Ba3CaIr2O9 (P-3m1): theory against experiment

Lattice constant a. Calculations give 5.826 Å with r²SCAN. Experiment gives 5.83 Å (polycrystal, powder X-ray diffraction).

Lattice constant c. Calculations give 7.164 Å with r²SCAN. Experiment gives 7.166 Å (polycrystal, powder X-ray diffraction).